First-principles data

According to r2SCAN meta-GGA, SnSi11 (C222) (-1.6% biaxial strain in the (001) plane) (remark: doubtful) has a strain energy per atom of 6.246 meV atom⁻¹. According to GW (G0W0@PBEsol), TiO2 (P42/nmc) (at 8 GPa) has a calculated energy gap of 3.82 eV. Experiment gives TiO2 (anatase, I41/amd) at ambient pressure a band gap of 3.2 eV. At the DFT-LDA level, β-lithium gallium oxide shows an atomic volume of 10.8 Å3/atom. In the lab, LiGaO2 (Pna21) shows a volume of 10.75 Å³/atom (diffraction). At the r2SCAN meta-GGA level, TiNbAlC (titanium niobium aluminum carbide) (No. 186) shows a mass density of 5.272 g/cm³ and an average distance from each atom to its closest neighbor of 2.317 Å. At the SevenNet-l3i5 (machine-learned potential) level, Mg₄ZrSiO₈ (No. 12) shows a bulk modulus B of 140 GPa. At the GFN1-xTB (tight binding) level, Si7C (P-43m) shows a bulk modulus B of 106 GPa. According to DFT (PBEsol), HfW (P4/mmm) has an average DOS within approximately ±0.2 eV of the Fermi level of 1.023 states/eV per atom and an average Fermi velocity of 4.821 10⁵ m/s. At the SevenNet-0 (machine-learned potential) level, KLiWCl₆ (potassium lithium tungsten chloride) (No. 216) shows an atomic volume of 26.9 Å3/atom. According to DFT (PBEsol), RuCo₂PdSi₈ (ruthenium cobalt palladium silicide) (No. 47) (P = 12 GPa) has an a of 3.685 Å, a b of 5.743 Å, a lattice constant c of 7.350 Å, a mass density of 5.872 g/cm³ and an average distance from each atom to its closest neighbor of 2.276 Å. According to DFT-LDA, molybdenum mononitride (No. 189) (remark: doubtful: it includes the strain energy of another functional's geometry) has a heat of formation of -0.79 eV per atom. As measured, MoN (phase not stated) has a formation enthalpy of -70 kJ/mol. At the DFT (PBE) level, TaW3Si8 (I4/mmm) (+3% uniaxial strain along [001], other dimensions held) shows an average distance from each atom to its closest neighbor of 2.663 Å, a shortest Ta–neighbor distance in the first coordination shell of 2.669 Å and a longest Ta–neighbour distance in the first coordination sphere of 2.747 Å. At the DFT (PBEsol) level, rock-salt TiN (Fm-3m) shows an average DOS within approximately ±0.2 eV of the Fermi level of 0.417 states/eV per atom and an average Fermi velocity of 7.165 10⁵ m/s. According to PBE+U, CsRbMnO₃ (cesium rubidium manganese oxide) (No. 64) has an a of 6.093 Å, a b of 12.24 Å and a lattice constant c of 14.16 Å. According to PET-OMat-S (machine-learned potential), Ti₂Ta₂VN₅ (titanium tantalum vanadium nitride) (No. 107) (remark: without LO-TO splitting) has an ω_max(Γ) of 655 cm-1. At the r2SCAN meta-GGA level, TaIrO4 (P21/c) (at 15 GPa) shows a longest Ta–neighbour distance in the first coordination sphere of 2.004 Å and a relative volume change of -4.400 %. According to PBE+D3, In₂GaAlO₆ (indium gallium aluminum oxide) (No. 8) (+1.5% axial strain in the [010] direction) has a calculated min. direct gap of 2.102 eV. At the HSEsol level, NaLiO₂ (sodium lithium oxide) (No. 156) shows a calculated energy gap of 3.95 eV. According to DFT (PBE), Sn₂GeTe₃ (No. 164) (biaxially strained by -2% in the (11-20) plane) has a calculated energy gap of 0.00 eV. At the DFT (PBE) level, HZO (No. 115) (biaxially strained by +2.4% in the (100) plane) shows an atomic volume of 11.7 Å3/atom. According to DFT (PBEsol), Zn₄SnSiO₈ (No. 82) (biaxially strained by -1.5% in the (110) plane) has a lattice constant c of 6.642 Å, a mass density of 5.247 g/cm³, an average distance from each atom to its closest neighbor of 1.830 Å, a shortest Zn–neighbor distance in the first coordination shell of 1.920 Å, a longest Zn–neighbour distance in the first coordination sphere of 1.993 Å and an out-of-plane strain ε_⊥ for the (110) orientation of 1.531 %. According to PET-OMat-S (machine-learned potential), Ta₂Nb₃N₅ (tantalum niobium nitride) (No. 187) (biaxially strained by -0.75% in the (0001) plane) has an atomic volume of 10.9 Å3/atom. According to PBE+D3(BJ), Mg₂AsCl (No. 160) (remark: doubtful) has an arithmetic mean of the Voigt and Reuss shear moduli of 7.02 GPa, an E_Hill of 19.55 GPa, a second-order elastic constant C11 of 67.28 GPa, a second-order elastic constant C12 of 47.74 GPa, a second-order elastic constant C13 of 18.37 GPa and a second-order elastic constant C33 of 24.27 GPa. At the SCAN level, intermetallic PbBi (No. 123) (-3% biaxial strain parallel to (110), zero out-of-plane strain) shows an average DOS within approximately ±0.2 eV of the Fermi level of 0.489 states/eV per atom and an average Fermi velocity of 11.64 10⁵ m/s. At the DFT-LDA level, Al₅Co₂MnPtNi (No. 6) shows an average DOS within approximately ±0.2 eV of the Fermi level of 0.524 states/eV per atom, a spin polarization near E_F of -8.19 % and a highest spin moment of any atom of 1.132 μ_B. At the DFT (PBEsol) level, InCu₇O₄ (indium copper oxide) (No. 12) shows an atomic volume of 13.9 Å3/atom. According to DFT-LDA, lutetium tantalate (No. 7) has a calculated min. direct gap of 3.585 eV. According to DFT (PBEsol), InGaP₂ (indium gallium phosphide) (No. 31) ([100] axis strained by +2%, remaining dimensions unchanged) has an average distance from each atom to its closest neighbor of 2.407 Å, a shortest In–neighbor distance in the first coordination shell of 2.534 Å and a longest In–neighbour distance in the first coordination sphere of 2.555 Å. At the DFT (PBE) level, half-Heusler LuNiBi (cell parameters taken from MgNiBi) shows a lowest zone-centre optic mode frequency (negative when imaginary) of 140.4 cm-1. According to PBE0@PBE, defect chalcopyrite cadmium aluminum selenide has a calculated energy gap of 3.68 eV. In the lab, it shows an optical gap of 2.95 eV (assuming a direct transition, at room temperature, by optical transmittance and reflectance, on a single crystal). At the DFT (PBE) level, VWO5 (I4mm) (at 6 GPa) (remark: doubtful) shows a highest spin moment of any atom of 0.128 μ_B. At the DFT (PBEsol) level, InAlPAs (No. 156) shows an atomic volume of 24.1 Å3/atom. At the DFT (PBE) level, TiWO₅ (titanium tungsten oxide) (No. 31) (-2% axial strain in the [010] direction) shows an a of 3.808 Å, a b of 3.861 Å, a lattice constant c of 12.72 Å, a mass density of 5.535 g/cm³, an average distance from each atom to its closest neighbor of 1.814 Å and a shortest O–neighbor distance in the first coordination shell of 1.699 Å.